How well do first-principles methods describe 2H-LiNbS2 (P63/mmc)?

Lattice constant c: calculated: DFT-PBE 12.91 Å; DFT-r2SCAN 12.9 Å; DFT-PBEsol 12.8 Å | experiment: 12.9 Å (diffraction)
Volume: calculated: DFT (LDA) 14.98 Å³/atom; CHGNet 0.3.0 (machine-learned potential) 15.87 Å³/atom; r²SCAN+D3 15.47 Å³/atom; vdW-DF 16.68 Å³/atom; DFT-PBE 15.91 Å³/atom; MACE-MPA-0+D3(BJ) (machine-learned potential) 15.34 Å³/atom; DFT-HSE06 15.55 Å³/atom; MACE-MPA-0 (machine-learned potential) 15.96 Å³/atom; r²SCAN+D4 15.68 Å³/atom; DFT-PBEsol 15.43 Å³/atom; r²SCANh 15.72 Å³/atom; PET-MAD-S 1.6 (machine-learned potential) 15.87 Å³/atom; rev-vdW-DF2 15.65 Å³/atom; DFT-r2SCAN 15.85 Å³/atom | experiment: 15.49 Å³/atom (diffraction)
Lattice constant a: calculated: DFT-r2SCAN 3.367 Å; DFT-PBEsol 3.329 Å; DFT-PBE 3.37 Å | experiment: 3.331 Å